Calculated properties

Formula, Space group, System, Method, Remark, Result, expt.
1T-SnSe2, -, -, DFT (LDA), without LO-TO splitting, highest zone-center phonon frequency 245 cm⁻¹, -
CuIr3, "P4/mmm, #123", -, DFT-HSE06, -, volume 13.5 Å³ per atom, -
alpha-Co, "P63/mmc, #194", -, DFT-PBEsol, -, density of states within about 0.2 eV of the Fermi level 0.846 states/eV per atom; spin polarisation near the Fermi level -61.84 %; largest spin moment on one atom 1.630 μB, "ordered moment = 1.71 μB (powder, for Co)"
Mo4Cu3Pt, Fmm2, -, DFT-r2SCAN, -, formation energy 0.10 eV per atom, -
ZrHfO4, "Pc, #7", -, DFT-r2SCAN, -, mean electronic relative permittivity 4.698; long-wavelength refractive index (mean over directions) 2.167, -
Hf2CSb, "P63/mmc, #194", -, MACE-MPA-0 (machine-learned potential), without LO-TO splitting, highest zone-center phonon frequency 425 cm⁻¹, -
LaSb2O4I, "P4/mmm, #123", -, DFT-HSE06, without LO-TO splitting, highest zone-center phonon frequency 528 cm⁻¹, -
Mn4CaSrP4, "Cmmm, #65", -, DFT-PBEsol, -, mean distance from Sr to its 16 nearest neighbours 3.196 Å, -
Ge5Si7, P3m1, -, DFT-HSE06, -, computed band gap 1.01 eV, -
GaPtLaAl2, "I4mm, #107", -, DFT-HSE06, doubtful: it includes the strain energy of another functional's geometry, formation energy -1.04 eV per atom, -
Ni5Ta, "P-62m, #189", -1.5% uniaxial strain along [0001], WC, -, density of states within about 0.2 eV of the Fermi level 0.753 states/eV per atom, -
Hf2N2Se, "P63/mmc, #194", -, DFT-r2SCAN, without LO-TO splitting, highest zone-center phonon frequency 645 cm⁻¹, -
AlRuZr4C2, "P-6m2, #187", -, PET-OMat-S (machine-learned potential), -, elastic constant C44 50.24 GPa; Poisson's ratio (Hill average) 0.294; longitudinal speed of sound in a polycrystal 5.854 km/s; transverse speed of sound in a polycrystal 3.164 km/s; elastic Debye temperature 412.4 K, -
Sn6SiO8, "F-43m, #216", -, HISS, -, volume 18.4 Å³ per atom, Sn6SiO8 (P63mc): volume = 18.77 Å³/atom (diffraction)
Sr2ZnGa3Al4, P-4m2, on the lattice of La2ZnGa3Al4, DFT-PBEsol, -, density of states within about 0.2 eV of the Fermi level 0.217 states/eV per atom, -
CuPdRhSc, "Pmmm, #47", -, DFT-PBEsol, -, resistivity at 300 K 14.3 μΩ cm, -